First-principles data

| compound | space group | system | theory | remark | result | expt. |
|---|---|---|---|---|---|---|
| Bi2Ir2O7 pyrochlore | - | under uniaxial strain of +1.6% in the [111] direction | r2SCAN meta-GGA | - | cell length a 10.38 Å; mass density 10.85 g cm⁻³; mean distance to the closest neighbouring atom 2.080 Å; minimum first-shell distance around Ir 2.013 Å; longest Ir–X distance (X = first-shell neighbor) 2.036 Å; mean lateral strain ε_lat -0.482 % | unstrained Bi2Ir2O7 (cubic pyrochlore, Fd-3m): a = 10.325 Å (powder, quoted from earlier report) |
| NiPd2Sn4 | Cm | -3% biaxial strain in the (010) plane | r2SCAN meta-GGA | - | cell length a 12.26 Å; b-axis lattice constant 4.315 Å; cell parameter along the c axis 5.249 Å; mass density 9.227 g cm⁻³; mean distance to the closest neighbouring atom 2.654 Å; minimum first-shell distance around Ni 2.638 Å | - |
| AgNCO | Cmcm | - | r²SCAN+rVV10 | - | cell length a 3.564 Å; b-axis lattice constant 10.99 Å; cell parameter along the c axis 5.843 Å; mass density 4.352 g cm⁻³; mean distance to the closest neighbouring atom 1.435 Å | a = 3.88, b = 10.752, c = 5.804 Å (crystal structure redetermination, on the paper's own axes), density = 4.107 g/cm³ (orthorhombic, single crystal, X-ray density, X-ray diffraction) |
| C20H18 | No. 5 | - | HSE06+D3 | - | cell length a 11.95 Å; b-axis lattice constant 4.547 Å; cell parameter along the c axis 13.43 Å; mass density 1.263 g cm⁻³; mean distance to the closest neighbouring atom 1.116 Å; β (conventional cell) 111.3 ° | a = 12.057, b = 4.742, c = 13.08 Å (single crystal, 130 K, single-crystal X-ray diffraction, on the paper's own axes) |
| In4Ga4Se7Te | No. 156 | - | r²SCAN+D3(BJ) | - | cell length a 3.925 Å; cell parameter along the c axis 33.23 Å; mass density 5.313 g cm⁻³; mean distance to the closest neighbouring atom 2.578 Å | - |
| Bi2S2Te | No. 160 | - | rev-vdW-DF2 | - | cell length a 4.154 Å; cell parameter along the c axis 28.72 Å; mass density 7.079 g cm⁻³; mean distance to the closest neighbouring atom 2.917 Å | - |
| HfTiBr6 | No. 162 | - | r²SCAN+D3(BJ) | - | cell length a 6.671 Å; cell parameter along the c axis 6.079 Å; mass density 5.002 g cm⁻³; mean distance to the closest neighbouring atom 2.606 Å | - |
| Sr3LaSe4 | No. 65 | - | r2SCAN meta-GGA | - | cell length a 8.813 Å; b-axis lattice constant 12.44 Å; cell parameter along the c axis 4.380 Å; mass density 4.963 g cm⁻³; mean distance to the closest neighbouring atom 3.090 Å | - |
| Ge3Si6C | No. 160 | - | r2SCAN meta-GGA | - | cell length a 3.761 Å; cell parameter along the c axis 46.23 Å; mass density 3.506 g cm⁻³; mean distance to the closest neighbouring atom 2.241 Å; minimum first-shell distance around Si 1.911 Å; longest Si–X distance (X = first-shell neighbor) 2.387 Å | - |
| wurtzite-derived Mg2SbN3 | - | - | r2SCAN meta-GGA | - | cell length a 10.25 Å; b-axis lattice constant 5.894 Å; cell parameter along the c axis 5.357 Å; mass density 4.357 g cm⁻³; mean distance to the closest neighbouring atom 2.008 Å | - |
| Rb2TiWN4 | No. 82 | biaxially strained by +2% in the (001) plane | HSE06 hybrid DFT | - | cell length a 6.042 Å; cell parameter along the c axis 8.358 Å; mass density 4.993 g cm⁻³; mean distance to the closest neighbouring atom 2.199 Å; minimum first-shell distance around W 1.854 Å; longest W–X distance (X = first-shell neighbor) 1.854 Å | - |
| S | No. 14 | - | HSE06+D3 | - | cell length a 10.80 Å; b-axis lattice constant 7.474 Å; cell parameter along the c axis 16.25 Å; mass density 1.899 g cm⁻³; mean distance to the closest neighbouring atom 2.034 Å; β (conventional cell) 129.7 ° | S (rhombic α, Fddd): density = 2.07 g/cm³ (293 K) |
| CdSnSSe | Pmm2 | at 4 GPa | r²SCAN+rVV10 | - | cell length a 3.884 Å; b-axis lattice constant 4.018 Å; cell parameter along the c axis 11.32 Å; mass density 6.431 g cm⁻³; mean distance to the closest neighbouring atom 2.674 Å; minimum first-shell distance around S 2.560 Å | - |
| U2CoS5 | No. 15 | biaxially strained by +4.5% in the (001) plane | DFT (PBEsol) | - | cell length a 14.75 Å; b-axis lattice constant 6.026 Å; cell parameter along the c axis 6.684 Å; mass density 7.840 g cm⁻³; mean distance to the closest neighbouring atom 2.475 Å; minimum first-shell distance around S 2.368 Å | - |
| rutile PbO2 | - | biaxially strained by +3% in the (001) plane | r2SCAN meta-GGA | - | cell length a 5.143 Å; cell parameter along the c axis 3.334 Å; mass density 9.008 g cm⁻³; mean distance to the closest neighbouring atom 2.174 Å; minimum first-shell distance around Pb 2.174 Å; longest Pb–X distance (X = first-shell neighbor) 2.241 Å | unstrained PbO2 (P42/mnm): a = 4.958, c = 3.388 Å (powder), density = 9.38 g/cm³ (298 K) |
| α-Zn2V2O7 | - | at 3 GPa | r2SCAN meta-GGA | - | cell length a 7.113 Å; b-axis lattice constant 8.241 Å; cell parameter along the c axis 10.08 Å; mass density 4.167 g cm⁻³; mean distance to the closest neighbouring atom 1.740 Å; minimum first-shell distance around V 1.669 Å | Zn2V2O7 (C2/c): a = 7.434, b = 8.325, c = 10.095 Å (powder X-ray diffraction, on the paper's own axes) |
| Ni4Cu5Al3 | No. 156 | - | r2SCAN meta-GGA | - | cell length a 4.025 Å; cell parameter along the c axis 9.878 Å; mass density 7.591 g cm⁻³; mean distance to the closest neighbouring atom 2.454 Å | - |
| Sr2FeTaO6 | No. 123 | biaxially strained by +3% in the (001) plane | r2SCAN meta-GGA | - | cell length a 4.080 Å; cell parameter along the c axis 7.935 Å; mass density 6.386 g cm⁻³; mean distance to the closest neighbouring atom 2.134 Å; minimum first-shell distance around O 1.933 Å; longest O–X distance (X = first-shell neighbor) 2.040 Å | - |
| C14H10 | No. 4 | at 2 GPa | HSE06+D3 | - | cell length a 8.058 Å; b-axis lattice constant 5.693 Å; cell parameter along the c axis 9.016 Å; mass density 1.439 g cm⁻³; mean distance to the closest neighbouring atom 1.134 Å; minimum first-shell distance around H 1.078 Å | C14H10 (P21): a = 8.474, b = 6.172, c = 9.48 Å (299 K, X-ray diffraction, on the paper's own axes) |
| Si4Ge3Sn | Amm2 | - | HSE06 hybrid DFT | - | cell length a 3.998 Å; b-axis lattice constant 8.023 Å; cell parameter along the c axis 11.34 Å; mass density 4.099 g cm⁻³; mean distance to the closest neighbouring atom 2.426 Å; minimum first-shell distance around Sn 2.536 Å | - |
| C18H4Cl4As4S4 | P-1 | at 2 GPa | r²SCAN+D3(BJ) | - | cell length a 6.774 Å; b-axis lattice constant 8.059 Å; mass density 2.716 g cm⁻³; mean distance to the closest neighbouring atom 1.452 Å; minimum first-shell distance around H 1.079 Å; longest H–X distance (X = first-shell neighbor) 1.082 Å | - |
| C16H4F6P2Se2 | P-1 | - | HSE06+D3 | - | cell length a 3.999 Å; b-axis lattice constant 6.214 Å; cell parameter along the c axis 16.23 Å; mass density 2.225 g cm⁻³; mean distance to the closest neighbouring atom 1.347 Å; minimum first-shell distance around C 1.080 Å | - |
| Co3Si | No. 194 | - | r2SCAN meta-GGA | - | cell length a 4.910 Å; cell parameter along the c axis 4.055 Å; mass density 8.039 g cm⁻³; mean distance to the closest neighbouring atom 2.430 Å; shortest Co nearest-neighbor distance 2.422 Å | a = 4.98, c = 4.07 Å (powder) |
| GdNdO2 | No. 166 | - | DFT (PBEsol) | - | cell length a 3.444 Å; cell parameter along the c axis 17.04 Å; mass density 9.493 g cm⁻³; mean distance to the closest neighbouring atom 2.416 Å | - |
| Ta3NbO10 | No. 8 | at 8 GPa | r2SCAN meta-GGA | doubtful: the cell's symmetry or starting geometry may have kept it from a lower structure | cell length a 7.528 Å; b-axis lattice constant 7.494 Å; cell parameter along the c axis 6.678 Å; mass density 7.319 g cm⁻³; volume change -6.898 % | - |
| WSi | P213 | +1.5% uniaxial strain along [111] | r2SCAN meta-GGA | - | cell length a 4.875 Å; mass density 12.15 g cm⁻³; mean distance to the closest neighbouring atom 2.438 Å; minimum first-shell distance around Si 2.430 Å; longest Si–X distance (X = first-shell neighbor) 3.044 Å; mean lateral strain ε_lat -0.376 % | - |
| MnB | No. 141 | at 10 GPa | r2SCAN meta-GGA | - | cell length a 2.925 Å; cell parameter along the c axis 15.15 Å; mass density 6.740 g cm⁻³; mean distance to the closest neighbouring atom 1.971 Å; mean distance between the manganese site and the 7 closest atoms 2.160 Å | MnB (Pnma) at ambient pressure: density = 6.2 g/cm³ (288 K) |
| Sb2InSn | No. 123 | biaxially strained by -1% in the (001) plane | r2SCAN meta-GGA | - | cell length a 4.271 Å; cell parameter along the c axis 6.145 Å; mass density 7.068 g cm⁻³; mean distance to the closest neighbouring atom 3.020 Å; minimum first-shell distance around In 3.020 Å; longest In–X distance (X = first-shell neighbor) 3.072 Å | - |
| Au2AgSn4 | No. 166 | - | r2SCAN meta-GGA | - | cell length a 4.548 Å; cell parameter along the c axis 28.14 Å; mass density 9.652 g cm⁻³; mean distance to the closest neighbouring atom 2.826 Å | - |
| Bi2SbTe3 | No. 164 | under uniaxial strain of -3% in the [0001] direction | r²SCAN+D3(BJ) | - | cell length a 4.420 Å; cell parameter along the c axis 23.75 Å; mass density 7.624 g cm⁻³; mean distance to the closest neighbouring atom 3.073 Å; minimum first-shell distance around Te 3.058 Å; longest Te–X distance (X = first-shell neighbor) 3.251 Å | - |
| KScSSe | No. 160 | - | HSE06 hybrid DFT | - | cell length a 3.907 Å; cell parameter along the c axis 22.30 Å; mass density 3.296 g cm⁻³; mean distance to the closest neighbouring atom 2.788 Å | - |
| LaRh2Ga2 | P4/nmm | - | r2SCAN meta-GGA | - | cell length a 4.334 Å; cell parameter along the c axis 10.02 Å; mass density 8.543 g cm⁻³; mean distance to the closest neighbouring atom 2.647 Å | a = 4.342, c = 9.917 Å (powder XRD) |